Calculated properties

## CuFe₃Pt₄ [P4/mmm, tetragonal]
EAM (force field) results
Hill shear modulus: 56.27 GPa
polycrystalline Young's modulus (Hill): 154.9 GPa
elastic stiffness coefficient c11: 308.8 GPa
elastic stiffness coefficient c12: 139.3 GPa
elastic stiffness coefficient c13: 189.8 GPa
elastic stiffness coefficient c33: 228.8 GPa

## F₄MnZn [P2₁2₁2, orthorhombic]
r2SCAN results
net magnetization: 0.83 Bohr magnetons per atom

## CaCoNi2Ga4 [R-3m], +0.75% biaxial strain in the (10-10) plane
r2SCAN results
mean density of states in a window of roughly ±0.2 eV centred on EF: 0.494 states/eV per atom
E_strained − E_unstrained: 0.583 meV atom⁻¹
mean in-plane stress (negative in compression): 1.056 GPa

## tetragonal O₄V₂Zn
MS-B86bl results
mean density of states in a window of roughly ±0.4 eV centred on EF: 0.424 states/eV per atom
highest spin magnetic moment among all atomic sites: 1.734 Bohr magnetons
lab value: ordered moment 0.65 μB (for V, 1.8 K, neutron powder diffraction)

## AlC₂Ta₅ [P6̄m2, hexagonal]
r2SCAN results
mass density: 13.47 g/cc
mean NN distance: 2.368 Å
a-axis length: 3.069 Å
c: 14.45 Å
average Ta-site bond length (first coordination sphere): 2.616 Å

## silicon dioxide [I4₁/amd, tetragonal], uniaxially strained by -0.5% along [100]
r2SCAN results
calculated Eg: 6.50 eV
lab value: unstrained SiO2 (amorphous, fused silica): band gap 9.0 eV (298 K)

## InGaCl6 [C2], on the lattice of InAlCl6
HSE06+D3 results
calculated minimum vertical band gap: 5.320 eV
Hill shear modulus: 7.54 GPa
polycrystalline Young's modulus (Hill): 19.53 GPa
polycrystalline Poisson's ratio ν (Hill average): 0.295

## IrNi₃Pt₄ [I4/mmm, tetragonal]
BEEF-vdW results
cell volume per atom: 14.0 Å3/atom

## Co₂Mn₁₃ [C2/m, monoclinic]
PBEsol results
remark: doubtful
net magnetization: 0.15 Bohr magnetons per atom

## Co4CuAg [P4/mmm]
optB88-vdW results
remark: doubtful: it includes the strain energy of another functional's geometry
ΔEf: 0.22 eV per atom

## InAl2As3 [Imm2], -1% uniaxial strain along [001]
GFN1-xTB (tight binding) results
E_strained − E_unstrained: 0.228 meV atom⁻¹
tension-positive uniaxial stress: -0.307 GPa

## AgGaSe₃Zn [Cm, monoclinic], uniaxially strained by +0.5% along [010]
r2SCAN+D3(BJ)-ATM results
cell volume per atom: 23.9 Å3/atom

## ZnS [P3m1]
PBEsol results
cell volume per atom: 19.2 Å3/atom
lab value: ZnS (8-layer polytype, P63mc): volume 19.71 Å³/atom (diffraction)

## SrPdFeAs2 [F222], +2.4% uniaxial strain along [001]
r2SCAN results
mean density of states in a window of roughly ±0.4 eV centred on EF: 0.515 states/eV per atom
highest spin magnetic moment among all atomic sites: 2.919 Bohr magnetons
E_strained − E_unstrained: 1.054 meV atom⁻¹
tension-positive uniaxial stress: 0.779 GPa

## C6H22Br4N2Sn [P-1], on the lattice of C6H22Cl4N2Sn
mBEEF results
calculated Eg: 4.60 eV

## thortveitite-type magnesium pyroarsenate, uniaxially strained by +2% along [010]
r2SCAN+rVV10 results
E_onset (α = 10 μm⁻¹): 5.461 eV
reflectance at 589 nm: 7.843 %
index of refraction n for 589 nm light: 1.778
optical constant k at λ = 589 nm: 0.000
index of refraction n for 193 nm light: 2.015
optical constant k at λ = 193 nm: 0.407

## AlGa₇Se₅Te₃ [P3m1, trigonal], at a pressure of 4 GPa
r2SCAN+D3(BJ) results
cell volume per atom: 24.2 Å3/atom

## HfN₅Ti₄ [Immm, orthorhombic]
PBEsol results
mean density of states in a window of roughly ±0.2 eV centred on EF: 0.396 states/eV per atom

## AsB₂In₂PSb₂ [Amm2, orthorhombic]
r2SCAN results
mean density of states in a window of roughly ±0.2 eV centred on EF: 0.420 states/eV per atom

## pseudocubic P₄Si₃ [P4̄3m, cubic]
GW (G0W0@PBE) results
calculated minimum vertical band gap: 1.027 eV

## C₈H₆Se₂ [P2₁/c, monoclinic]
r2SCAN+D4 results
cell volume per atom: 12.2 Å3/atom

## Ag₂CoMo [Cmcm, orthorhombic], same cell size and shape as MoIr₂Co
PBEsol results
mean NN distance: 2.504 Å
mean Ag-site bond distance (CN = 12): 2.670 Å

## L12 Ir₃Ti [Pm3̄m, cubic], at a pressure of 6 GPa
TPSS results
cell volume per atom: 14.1 Å3/atom
lab value: Ir3Ti (Pm-3m) at ambient pressure: volume 14.21 Å³/atom (diffraction)

## Cd₇Pd₃ [Im3̄m, cubic]
r2SCAN results
remark: doubtful
mean density of states in a window of roughly ±0.4 eV centred on EF: 0.392 states/eV per atom